Calculated properties

* Ba3HfTi2O9 (Pmm2), +1.6% uniaxial strain along [010]: DFT-r2SCAN mean electron effective mass 0.88 electron masses
* F$_{6}$ScY (P$\bar{3}$m1): PET-MAD-S 1.6 (machine-learned potential) volume 13.3 Å³ per atom
* Mg3CdO4 (Pm-3m), +2% biaxial strain in the (110) plane, other dimensions held: DFT-PBEsol mean distance to the nearest neighbour 2.220 Å, shortest distance from O to its first shell of neighbours 2.220 Å, longest distance from O to its first shell of neighbours 2.242 Å
* ordered Ta$_{0.5}$Nb$_{0.5}$P (P$\bar{6}$): DFT-r2SCAN density 7.721 g/cm³, mean distance to the nearest neighbour 2.439 Å, lattice constant a 6.177 Å, lattice constant c 6.557 Å, mean distance from the P site to its 5 nearest neighbours 2.498 Å
* Co5NiGe3Si3 (Imm2): SevenNet-l3i5 (machine-learned potential) (remark: doubtful: it relaxed to a cell whose proportions differ from the given one's by over 8%) volume 11.7 Å³ per atom
* NiRuSi$_{4}$ (P4/mmm), biaxially strained by +3% in the (110) plane, cell otherwise fixed: DFT-PBEsol density of states within about 0.2 eV of the Fermi level 0.363 states/eV per atom
* BN (P$\bar{6}$m2), +1% axial strain in the [11$\bar{2}$0] direction: DFT (LDA) volume 8.5 Å³ per atom [measured: unstrained BN (F-43m): volume = 5.91 Å³/atom (diffraction)]
* ordered In$_{0.5}$Al$_{0.5}$N (P$\bar{6}$m2), fixed ScAlN$_{2}$ cell: DFT-PBE mean electron effective mass 0.18 electron masses
* rock-salt AgCl, ε$_{biax}$ = -3% in the (110) plane: DFT (LDA) calculated smallest direct gap 2.557 eV [measured: unstrained AgCl (Fm-3m): smallest direct gap = 5.15 eV (single crystal, direct transition at zone centre)]
* GaSb, ε$_{biax}$ = +1% in the (001) plane: SevenNet-0 (machine-learned potential) energy relative to the unstrained cell 1.001 meV/atom, mean in-plane stress, positive in tension 0.530 GPa
* Co$_{2}$NiP$_{2}$Rh (P$\bar{6}$2m), P = 10 GPa: vdW-DF-cx (remark: doubtful) density of states within about 0.4 eV of the Fermi level 0.783 states/eV per atom
* S$_{5}$SeSn$_{4}$Te$_{2}$ (Cm), ε$_{biax}$ = +3% in the (010) plane: DFT-PBEsol longest distance from Se to its first shell of neighbours 2.740 Å, strain normal to the (010) plane -1.412 %
* BiSb$_{3}$Te$_{6}$ (R3m), -1.2% axial strain in the [1$\bar{1}$00] direction: PBE+D3(BJ) mean transverse strain 0.397 %
* N$_{7}$Nb$_{6}$Ta (P$\bar{6}$m2), ε$_{biax}$ = -2.4% in the (0001) plane: MACE-MPA-0 (machine-learned potential) energy relative to the unstrained cell 31.97 meV/atom, mean in-plane stress, positive in tension -20.40 GPa
* Mg2N2O7 (C2/m): DFT-PBEsol volume 9.2 Å³ per atom
* K2NiF4-type F$_{4}$K$_{2}$Mn: DFT-PBE net magnetic moment 0.00 μB per atom
* AuBi$_{2}$Sb$_{2}$ (Aea2): MACE-MPA-0 (machine-learned potential) bulk modulus 56 GPa
* W2SeTe3 (P-3m1): r²SCAN+rVV10 (remark: doubtful: it includes the strain energy of another functional's geometry) energy relative to the P3m1 order with 7% unlike pairs 1.106 meV/atom
* GeO$_{2}$PbTe (I4mm): DFT-PBEsol formation energy -0.73 eV per atom
* Ga$_{2}$S$_{2}$Se (P$\bar{3}$m1): DFT (LDA) density of states within about 0.2 eV of the Fermi level 0.439 states/eV per atom
* ordered Zn$_{0.8}$Cd$_{0.2}$S (I$\bar{4}$m2): SevenNet-0 (machine-learned potential) lowest optical phonon at the zone centre (negative if imaginary) 53.88 cm⁻¹
* Ag$_{2}$Pt$_{3}$Ru$_{5}$ (Cmmm), +3% axial strain in the [100] direction: DFT-PBE lattice constant a 3.992 Å, lattice constant b 19.30 Å, lattice constant c 3.946 Å, density 14.27 g/cm³, mean distance to the nearest neighbour 2.723 Å, shortest distance from Pt to its first shell of neighbours 2.699 Å
* AsB$_{2}$Ga$_{2}$N$_{3}$ (Pmm2), P = 2 GPa: rVV10 longest distance from B to its first shell of neighbours 1.692 Å, change in volume -6.072 %
* Co$_{3}$GeS$_{2}$Sn (R$\bar{3}$m), ε$_{biax}$ = -1% in the (0001) plane: DFT-PBEsol volume 13.8 Å³ per atom